DFT results

When Y4N3 in I4/mmm, No. 139 is calculated with vdW-DF2, the electronic density of states near the Fermi level (within about 0.2 eV) is 0.355 states/eV per atom.
We ran PET-OMAD-S+D3(BJ) (machine-learned potential) on Al3PSb2 in I-4m2, No. 119 (+0.5% biaxial strain in the (110) plane) and found that its mean κ_lat (T = 300 K) is 21.20 W m-1 K-1, its lattice contribution to the thermal conductivity normal to the c axis at 300 K is 23.69 W m-1 K-1 and its lattice thermal conductivity (κxx + κyy + κzz)/3 at 300 K with one isotope per element is 21.45 W m-1 K-1.
When MgGePAs in I212121, No. 24 is calculated with HSEsol, the computed Eg^dir is 1.882 eV.
We ran MS1 on ScRuSi in P-62m and found that its electronic density of states near the Fermi level (within about 0.2 eV) is 0.208 states/eV per atom.
When RbClF in I4/mmm is calculated with PET-MAD-S 1.6 (machine-learned potential), the lowest Γ-point phonon frequency excluding acoustic modes (imaginary reported as negative) is 44.71 1/cm.
When ordered Sn0.25Ge0.625Si0.125 in P3m1, No. 156 (+3% uniaxial strain along [0001]) is calculated with PET-OMat-S (machine-learned potential), the lowest Γ-point phonon frequency excluding acoustic modes (imaginary reported as negative) is 40.33 1/cm.
We ran r2SCAN on Cd4Hg2S4TeSe in P1, No. 1 and found that its conduction-band effective mass is 0.08 m_0.
We ran PET-OMAD-S (machine-learned potential) on wurtzite BP (+0.75% biaxial strain in the (11-20) plane) (remark: without LO-TO splitting) and found that its top zone-centre optical mode is 783 1/cm. When unstrained BP (zinc blende, F-43m) is measured, the highest zone-centre phonon is 794 cm⁻¹ (300 K, Raman scattering).
We ran PBEsol on Sr2PbS3 in P-3m1 and found that its conduction-band effective mass is 0.31 m_0.
We ran PBEsol on VCr3B2 in Fmm2, No. 42 (+1.6% uniaxial strain along [001], other dimensions held) and found that its electronic density of states near the Fermi level (within about 0.2 eV) is 0.832 states/eV per atom, its strain energy is 3.938 meV per atom and its uniaxial normal stress (compression negative) is 8.275 GPa.
When Zr2InB2 in Cmmm, No. 65 is calculated with PET-MAD-S 1.6 (machine-learned potential) (remark: doubtful: it relaxed to a cell whose proportions differ from the given one's by over 8%), the Voigt–Reuss–Hill shear modulus is 69.97 GPa, the Young's modulus (Voigt–Reuss–Hill average) is 172.6 GPa, the Poisson's ratio (Hill) is 0.234, the isotropic aggregate VP is 5.450 km/s, the speed of sound (shear waves, polycrystal) is 3.213 km/s and the Debye temperature from elastic constants is 424.0 K.
When ThSiSe in I4/mmm, No. 139 (+3% shear strain between [110] and [001]) is calculated with HSE06, the electronic density of states near the Fermi level (within about 0.2 eV) is 0.074 states/eV per atom, the strain energy is 4.132 meV per atom and the shearing stress is 1.893 GPa.